trigonal Sc3Cu2AgSe6 (scandium copper silver selenide) in P-31m, trigonal
functional: r2SCAN
density: 5.784 g/cm³
mean distance to the nearest neighbour: 2.711 Å
lattice constant a: 6.669 Å
lattice constant c: 6.287 Å
mean distance from Cu to its 6 nearest neighbours: 2.699 Å
mean distance from Ag to its 6 nearest neighbours: 2.765 Å

tetragonal CoNi6Cu intermetallic in P4/mmm, tetragonal, Ag_{Ni} (next to 4 Co and 8 Ni), 1 in every 24 substituted
functional: N12
remark: doubtful: it includes the strain energy of another functional's geometry
substitution energy: 1.22 eV

orthorhombic In3AsSSe2 (100) surface in Pmn2_1, orthorhombic, 4.1 Å thick
functional: HISS
calculated smallest direct gap: 3.148 eV

monoclinic Pt3AgAu intermetallic in Cm, monoclinic
functional: EAM (force field)
transverse speed of sound in a polycrystal: 1.551 km/s
elastic Debye temperature: 209.4 K

Ta4VMo in P4/mmm, (110) surface, 9.0 Å film
functional: r²SCAN+SOC
work function: 4.77 eV

orthorhombic Zr4TiSn3O16 (zirconium titanium tin oxide) in Pmm2, orthorhombic
functional: PBEsol
hole mass (harmonic mean over directions): 2.078 m_e
highest zone-centre vibration of the computed cell: 788.0 cm⁻¹

trigonal Ag2CrO2 (silver chromium oxide) in P-3m1, trigonal, (10-10) slab, 10.1 Å thick
functional: HSE12s
magnetic moment: 0.58 μB per atom

monoclinic HfWO5 (hafnium tungsten oxide) in Pm, monoclinic, neutral Va_{O} (site 5 of 10), 28 atoms per supercell
functional: PBEsol
remark: doubtful: the moment doesn't fit the electron count, so bands are partly filled on this k-mesh
net spin moment of the cell: 1.486 μB
largest spin moment on one atom: 0.623 μB

monoclinic Mg4Hg4SeSTe6 in Cm, monoclinic
functional: r2SCAN
mean distance from S to its 4 nearest neighbours: 2.616 Å
mean distance from Se to its 4 nearest neighbours: 2.709 Å

orthorhombic ZrTe5 (zirconium telluride) in Cmcm, orthorhombic, Pd_{Zr}, 1 in every 6 substituted
functional: HSE06
calculated widest gap near the Fermi level: 0.201 eV
calculated gap between filled and empty levels: 0.201 eV
measured: undoped ZrTe5 (orthorhombic Cmcm): band gap = 0.01 eV (single crystal, 2 K, magneto-optical transmission)

monoclinic TaW5 intermetallic in C2/m, monoclinic, (110) slab, 9.0 Å thick
functional: HSE06
work function: 4.08 eV

tetragonal Y4HfRh5 intermetallic in P4/mmm, tetragonal, (110) slab, 7.0 Å thick
functional: r2SCAN
work function: 3.70 eV

triclinic NiCO5 in P1, triclinic
functional: HSE06
remark: doubtful: the run may have ended in a false, metastable or unconverged electronic or spin state
largest spin moment on one atom: 1.627 μB
hole mass (harmonic mean over directions): 2.689 m_e

tetragonal HfTaTe (hafnium tantalum telluride) in P4/nmm, tetragonal
functional: r²SCAN+SOC
calculated band gap: 0.00 eV

trigonal NbMoCo4 intermetallic in P-3m1, trigonal, (10-10) slab, 4.0 Å thick
functional: r2SCAN
remark: doubtful: it includes the strain energy of another functional's geometry
surface energy: 2.77 J/m²

rhombohedral RbCrSe2 (rubidium chromium selenide) in R3m, rhombohedral, (11-20) slab, 5.7 Å thick
functional: PBEsol
surface energy: 0.47 J/m²

Cs2TlMnCl6, (110) film, about 8 Å thick (on the ordered crystal's own axes), with Br for the outermost Cl
functional: HSE06
magnetic moment: 0.40 μB per atom

orthorhombic Ta3VIr2Co4 intermetallic in Amm2, orthorhombic
functional: PBEsol
volume: 13.3 Å³ per atom

tetragonal BaPtIrGe2 (barium platinum iridium germanide) in I-4m2, tetragonal, neutral Pt_{Ir}, 25 atoms per supercell
functional: r2SCAN
density of states within about 0.4 eV of the Fermi level: 0.447 states/eV per atom

tetragonal LaCoC (lanthanum cobalt carbide) in P4_2/mmc, tetragonal, neutral Va_{C}, pure-element reservoirs, 24-atom supercell
functional: BEEF-vdW
remark: doubtful: it includes the strain energy of another functional's geometry
formation energy: 1.35 eV

rhombohedral TaS2 (tantalum sulfide) in R-3m, rhombohedral
functional: rev-vdW-DF2
density of states within about 0.4 eV of the Fermi level: 0.460 states/eV per atom

triclinic BaBiSe3 (barium bismuth selenide) in P-1, triclinic, neutral Va_{Se} (4-fold site), pure-element reservoirs, 30-atom supercell
functional: HSE06
remark: doubtful: it includes the strain energy of another functional's geometry
formation energy: 0.59 eV

rhombohedral Mg4NiAu2 intermetallic in R-3m, rhombohedral, neutral Au_{Mg} (7-fold site), 28 atoms per supercell
functional: LDA
density of states within about 0.4 eV of the Fermi level: 0.366 states/eV per atom

SrGe2As2, neutral Va_{As} in a sheet, 35 atoms per supercell
functional: HSEsol
remark: doubtful
calculated widest gap near the Fermi level: 0.434 eV
calculated gap between filled and empty levels: 0.434 eV

orthorhombic YNiCu intermetallic in Pmma, orthorhombic, (100) slab, 10.0 Å thick
functional: optPBE-vdW
remark: doubtful: it includes the strain energy of another functional's geometry
surface energy: 1.43 J/m²

monoclinic Y2ScGaN4 (yttrium scandium gallium nitride) in C2/m, monoclinic, neutral Ga_{Y}, 32 atoms per supercell
functional: r2SCAN
mean outward shift of the defect site's first shell of neighbours: -0.120 Å
largest shift of a host atom: 0.404 Å

rhombohedral InGaNAs (11-20) surface in R3m, rhombohedral, 7.4 Å thick
functional: HSE06
ionization energy: 5.20 eV

tetragonal Zr2Pt3PdSi4 (zirconium platinum palladium silicide) in P-4m2, tetragonal, neutral Va_{Pd}, pure-element reservoirs, 40-atom supercell
functional: PET-MAD-S 1.6 (machine-learned potential)
formation energy: 1.15 eV

tetragonal TaMoN (tantalum molybdenum nitride) in P4/nmm, tetragonal, Ca_{Ta}, 1 in every 8 substituted
functional: HSE06
substitution energy: 0.79 eV

Ti6TaAlC4 in P-6m2, neutral Ti vacancy (site 3 of 3), 48-atom cell, from the pure elements
functional: PET-OMAD-S (machine-learned potential)
formation energy: 7.67 eV

trigonal In2Ga2PAs3 in P3m1, trigonal, neutral Va_{In} (next to 4 As), pure-element reservoirs, 32-atom supercell
functional: PBEsol+D3(BJ)
remark: doubtful: it includes the strain energy of another functional's geometry
formation energy: 2.94 eV

tetragonal BaZrO3 (barium zirconium oxide) in I4/mcm, tetragonal, Y_{Ba}, 1 in every 8 substituted
functional: r2SCAN
substitution energy: 1.63 eV